[DFT (r2SCAN)] KIn2CSb (P4mm, no. 99), +3% equibiaxial strain in (001), other strain components zero (remark: doubtful): total energy per atom referenced to zero strain = 12.35 meV per atom
[DFT-PBE] GaN, sheet: calculated smallest direct gap = 2.504 eV
[DFT-PBE] CsCl-type MnV: atomic volume = 12 Å³ per atom [observed: volume 12.19 Å³/atom (diffraction)]
[DFT (LDA)] SnZnS2 (R-3m, no. 166): atomic volume = 23 Å³ per atom
[PBE+U] R-manganese(IV) oxide, (001)-plane biaxial strain: -1.5%: largest atomic spin magnetic moment = 2.848 μB [observed: unstrained MnO2 (rutile, P42/mnm): ordered moment 2.34 μB (for Mn, neutron scattering)]
[HSE06@PBE] SnSb2Se2Te2, 2D sheet: calculated VBM–CBM gap = 0.6 eV
[PBE+D3(BJ)] GaAl5As6 (Pmm2, no. 25), (001)-plane biaxial strain: +3%: calculated smallest direct gap = 1.031 eV
[PBE+D3(BJ)] AgAsO2 (P4mm, no. 99): density = 6.804 g/cm^3, ⟨dNN⟩ = 2.092 Å, lattice parameter a = 3.653 Å, lattice constant c = 3.928 Å, mean distance d_avg of the 4 nearest atoms from the As site = 1.989 Å
[PBE+SOC] Cd3Zn2S5 (R3m, no. 160) (remark: doubtful: it includes the strain energy of another functional's geometry): ΔEf = -0.7 eV atom⁻¹
[DFT (LDA)] GaBP2 (P3m1, no. 156): Voigt–Reuss–Hill shear modulus = 85.95 GPa, Young's modulus (Voigt–Reuss–Hill average) = 207.0 GPa, C11 = 228.4 GPa, C12 = 54.14 GPa, C13 = 41.81 GPa
[DFT-PBE] ScGaN2 (P3m1), on the lattice of AlGaN2: static k value = 11
[DFT (LDA)] Ti2SiN (R-3m, no. 166): DOS near EF (about ±0.2 eV) = 0.660 states/eV per atom, avg. Fermi velocity vF = 4.046 10⁵ m/s
[PET-OMat-S (machine-learned potential)] CoPt3Si4 (Pm, no. 6), (001)-plane biaxial strain: +1%: atomic volume = 15 Å³ per atom
[DFT-PBE] FeGeSi (Ima2, no. 46), shear strain of +1.8% between the [001] and [100] directions: ⟨dNN⟩ = 2.448 Å, d_min(Ge–first shell) = 2.481 Å, maximum first-shell bond length around germanium = 2.544 Å
[DFT-PBE] HfTi3Si2Ge2 (Pm), -3.6% uniaxial strain along [100]: maximum first-shell bond length around titanium = 2.906 Å, average lateral strain = 0.951 %
[DFT-PBE] Li6CdZn (R-3m), -3.6% biaxial strain in the (0001) plane: DOS near EF (about ±0.2 eV) = 0.411 states/eV per atom
[PET-OMAD-S (machine-learned potential)] Re5As4 (I4/m, no. 87): bulk modulus = 141 GPa
[AM05] CoPd (P-6m2, no. 187): DOS near EF (about ±0.2 eV) = 1.037 states/eV per atom, avg. Fermi velocity vF = 3.282 10⁵ m/s, spin polarisation in the vicinity of the Fermi level = -73.86 %, largest atomic spin magnetic moment = 1.908 μB [observed: CoPd (phase not stated): ordered moment 2 μB (for Co, neutron diffraction)]
[LAK] PtAg2 (Fm-3m, no. 225): atomic volume = 22 Å³ per atom
[PET-OMat-S+D3(BJ) (machine-learned potential)] β-Sn3N4 (P63/m), +2% biaxial strain in the (11-20) plane, other dimensions held: total energy per atom referenced to zero strain = 10.71 meV per atom, half-trace of the in-plane stress tensor (compression negative) = 4.993 GPa
[PW91] quartz-type germanium oxide: calculated smallest direct gap = 2.990 eV [observed: band gap 6.6 eV (hexagonal, quartz type)]
[rSCAN] YSc2InN4 (Pmm2, no. 25), (001)-plane biaxial strain: +2%: atomic volume = 13 Å³ per atom
[vdW-DF] layered Li2MnO3 (C2/m), +3% biaxial strain in the (001) plane, other dimensions held (remark: doubtful): electron effective mass = 4.59 m0
[DFT-PBEsol] ZnAuInO4 (R3m, no. 160): atomic volume = 13 Å³ per atom